DFT results

| Compound | Space group | Case | Method | Remark | Result | experimental value |
|---|---|---|---|---|---|---|
| Ga2PAs | R3m | - | DFT-PBE | - | computed largest gap near EF 1.078 eV; computed energy gap between occupied and unoccupied states 1.078 eV | Ga2PAs (alloy, F-43m): band gap 2.0 eV (300 K) |
| BaSr2Sn3O9 | P-3m1 | - | PBE+D3(BJ) | - | heat of formation -2.26 eV per atom | - |
| Ca2AuAgSb4 | P-4m2 | neutral Au vacancy, 32-atom cell | DFT-PBEsol | - | average outward displacement of the defect's nearest neighbors -0.039 angstrom; maximum atomic displacement in the host lattice 0.124 angstrom | - |
| Mo1 W1 | Cmmm | (010) slab, 11.1 Å thick layer | DFT-PBE | doubtful: it includes the strain energy of another functional's geometry | surface energy γ 3.01 J/m^2 | - |
| chalcopyrite CdSiAs2 | I-42d | (110) surface, 6.3 Å film | HSE06@PBE | - | computed VBM–CBM gap 1.00 eV | bulk CdSiAs2 (I-42d): band gap 1.6 eV |
| As2 O3 | P2_1/c | two-dimensional (2D) nanosheet, 1-layer slab | HSE06@PBE | - | ionization energy 7.04 eV | - |
| BCT-ZnO | - | (100) slab, 8.3 Å thick layer | PBEsol+D3(BJ) | - | ionization energy 5.75 eV | ZnO (P63mc): ionisation energy 7.82 eV (photoemission threshold) |
| Bi1 Sb1 Se3 | R3m | two-dimensional (2D) nanosheet, 2 ML | PBE+D3(BJ) | doubtful | conduction band minimum below the vacuum level 4.97 eV | - |
| Ta2CN | Imm2 | - | PET-MAD-S 1.6 (machine-learned potential) | - | mixing energy relative to TaC and TaN in the P-6m2 structure -86.11 meV per atom | - |
| C3 N1 Ti2 Zr2 | R3m | - | DFT-PBEsol | - | heat of formation -1.15 eV per atom | - |
| Ni1 Si2 Ti1 | - | (100)-oriented slab, ca. 8 Å thick, in the ordered crystal's own setting, outermost Ti sites occupied by Nb | DFT (LDA) | - | computed VBM–CBM gap 0.00 eV | - |
| Na3OCl | Pm-3m | Te substituting for Cl, 1 in 8 | PET-OMat-S (machine-learned potential) | - | ΔE_sub 2.33 eV | - |